{"compound": "Sr4AlGa3Si4H4", "space_group": "P3m1", "method": "r2SCAN", "atomic volume [Å^3/atom]": 18.8}
{"compound": "ordered Cs0.5Rb0.5NiCl3", "space_group": "P-6m2", "system": "F_{i}⁰, 30 atoms per supercell, pure elements as reference", "method": "PBEsol", "remark": "doubtful: it includes the strain energy of another functional's geometry", "formation energy E_f [eV]": -0.88}
{"compound": "WPt", "space_group": "Pmma", "system": "(001) surface, 19.9 Å thick film", "method": "EAM (force field)", "surface energy γ [J m⁻²]": 1.93}
{"compound": "Cd3TeSSe", "space_group": "Cm", "method": "PBE", "bulk modulus B0 [GPa]": 43}
{"compound": "PbSn4Se5", "space_group": "I4/mmm", "system": "Cu substituting for Sn (site 2 of 2), 12.5% Cu", "method": "PBE", "unit cell dimension a [Å]": 4.263, "c-axis lattice parameter [Å]": 30.45, "average distance from the impurity site to the 6 nearest atoms [Å]": 2.874, "per-atom volume change ΔV/V0 [%]": -2.018}
{"compound": "MnP-type palladium monosilicide", "space_group": "Pnma", "expt.": "volume = 14.65 Å³/atom (diffraction)", "method": "MACE-MPA-0 (machine-learned potential)", "atomic volume [Å^3/atom]": 14.7}
{"compound": "HfZrH4", "space_group": "C2/m", "method": "PBE", "electronic DOS in a window of about ±0.2 eV centered on the Fermi energy [states/eV per atom]": 0.197}
{"compound": "stannous oxide", "space_group": "Pmn2_1", "system": "2D sheet, 4-layer", "expt.": "SnO (P4/nmm): ionisation energy = 4.65 eV (film, p-type, measured in air, photoelectron spectroscopy in air)", "method": "HSE06@PBE", "VBM depth below vacuum [eV]": 5.52}
{"compound": "Sb2SSeTe", "system": "2D sheet", "method": "PBEsol", "unit cell dimension a [Å]": 4.035, "b lattice parameter [Å]": 6.984, "distance between the outermost atomic planes [Å]": 7.275}
{"compound": "ordered W0.5Mo0.5Ge0.5Si1.5", "space_group": "Amm2", "system": "(010) surface, 9.1 Å thick film", "method": "PBEsol", "electronic DOS in a window of about ±0.2 eV centered on the Fermi energy [states/eV per atom]": 0.474}
{"compound": "magnesium germanium nitride", "space_group": "R-3m", "system": "V_{N}⁰, 28-site supercell", "method": "PBE", "mean outward displacement of first-shell atoms from the defect site [Å]": 0.028, "max. displacement of host atoms [Å]": 0.056}
{"compound": "TaZrN", "space_group": "P4/nmm", "method": "PBE", "calculated energy gap [eV]": 0.00}